DFT results

Tl4CdHgS4 [P2/m]
functional: PET-OMAD-S (machine-learned potential)
cell volume per atom: 26 Å³/atom

Hg4 Mg1 Se6 Zn1 [No. 8]
functional: DFT (PBEsol)
cell volume per atom: 27 Å³/atom

Al4 Co2 Ir3 [No. 47], spins parallel
functional: DFT-LDA
cell volume per atom: 16 Å³/atom

SiH₃Cl (silyl chloride) [No. 36], at 1 GPa
functional: MACE-MPA-0+D3(BJ) (machine-learned potential)
remark: doubtful: it relaxed to a cell whose proportions differ from the given one's by over 8%
cell volume per atom: 15 Å³/atom

Ir2Ni2Ge3Si [Pm], +1.5% biaxial strain in the (010) plane
functional: PET-MAD-S 1.6 (machine-learned potential)
cell volume per atom: 15 Å³/atom

Mo2IrPt5 [Amm2], +1% biaxial strain in the (001) plane
functional: PET-OMat-S (machine-learned potential)
cell volume per atom: 16 Å³/atom

α-quartz germanium(IV) oxide [No. 152], -3% uniaxial strain along [0001]
functional: rigid-ion Morse (force field)
cell volume per atom: 16 Å³/atom
expt.: unstrained GeO2 (P3121): volume = 13.54 Å³/atom (298 K, diffraction)

TiPtIn [P63/mmc]
functional: LAK
cell volume per atom: 18 Å³/atom

cubic monocalcium silicate perovskite
functional: WC
cell volume per atom: 9 Å³/atom
expt.: CaSiO3 (P-1): volume = 13.26 Å³/atom (diffraction)

Ge2 Hf3 [No. 127], at 7.5 GPa
functional: HSE03
cell volume per atom: 18 Å³/atom

Li1 Nb1 Ru1 Si1 [No. 216]
functional: HSE06 hybrid DFT
cell volume per atom: 13 Å³/atom

Ni2In3 [P-3m1]
functional: r2SCAN meta-GGA
cell volume per atom: 18 Å³/atom
expt.: volume = 17.65 Å³/atom (diffraction)